Calculations on tetragonal Bi$_2$PrO$_4$Br (P4/mmm) with HSE yield a largest spin moment on one atom of 1.833 μB.
With GGA-PBE, we obtain for orthorhombic Ru$_7$Nb$_5$AlTi (Amm2) (+3% uniaxial deformation along [010]) a lattice constant a of 3.070 Å, a lattice constant b of 4.552 Å, a lattice constant c of 31.29 Å, a density of 9.467 g/cm³, a mean distance to the nearest neighbour of 2.660 Å and a shortest distance from Nb to its first shell of neighbours of 2.624 Å.
Calculations on LiSnTeSe (R3m) with GGA-PBE yield a formation energy of -0.58 eV per atom.
Calculations on hexagonal perovskite cesium magnesium chloride (under biaxial strain of +0.5% in the (0001) plane) with PBE0@PBE yield a calculated smallest direct gap of 7.177 eV. Experimentally, unstrained CsMgCl3 (P63/mmc) has a band gap of 8.5 eV.
With PET-MAD-S 1.6 (machine-learned potential), we obtain for PdPtSbNa (P3m1) a bulk modulus of 80 GPa.
Calculations on SiGe (P63mc) (started as P63mc) with PET-MAD-S 1.6 (machine-learned potential) yield a formation energy of 0.02 eV per atom.
With GGA-PBEsol, we obtain for cubic AlAs (aluminum arsenide) (Fm$\bar{3}$m) (keeping the SnAs lattice) a density of states within about 0.2 eV of the Fermi level of 0.655 states/eV per atom and a mean Fermi velocity of 6.530 10⁵ m/s.
With SevenNet-l3i5 (machine-learned potential), we obtain for monoclinic ordered Si$_{0.5}$Ge$_{2.5}$N$_4$ (Pm) (under biaxial strain of +1.5% in the (001) plane) a volume of 12.5 Å³ per atom.
With GGA-PBE, we obtain for hexagonal LiK$_5$Se$_3$ (P$\bar{6}$2m) (at a pressure of 2 GPa) a change in volume of -12.16 %.
With GGA-PBEsol, we obtain for CoRh (P-6m2) a volume of 12.3 Å³ per atom.
Calculations on Pr2ZnO4 (I4/mmm) with CHGNet 0.3.0 (machine-learned potential) yield a lowest optical phonon at the zone centre (negative if imaginary) of 78.22 cm⁻¹.
Calculations on monoclinic WTa$_3$Si$_2$ (C2) (+3.6% [001]/[010] shear strain) with SevenNet-l3i5 (machine-learned potential) yield an energy relative to the unstrained cell of 5.793 meV/atom and a shear stress of 3.254 GPa.
With PET-MAD-S 1.6+D3(BJ) (machine-learned potential), we obtain for In3GaN4 (Pm) (-1% biaxial strain in the (010) plane) a volume of 14.1 Å³ per atom.
With SevenNet-0+D3(BJ) (machine-learned potential), we obtain for Al2CO (P-6m2) (at 6 GPa) (remark: without LO-TO splitting) a highest zone-center phonon frequency of 769 cm⁻¹.
With r2SCAN+rVV10, we obtain for Mo2Co (Fm-3m) a density of states within about 0.2 eV of the Fermi level of 1.187 states/eV per atom and a mean Fermi velocity of 3.517 10⁵ m/s.
Calculations on orthorhombic B$_4$N$_3$As (Pmm2) (keeping the B$_4$N$_3$P lattice) with GGA-PBEsol yield a mean distance to the nearest neighbour of 1.621 Å and a mean distance from the As site to its 4 nearest neighbours of 1.909 Å.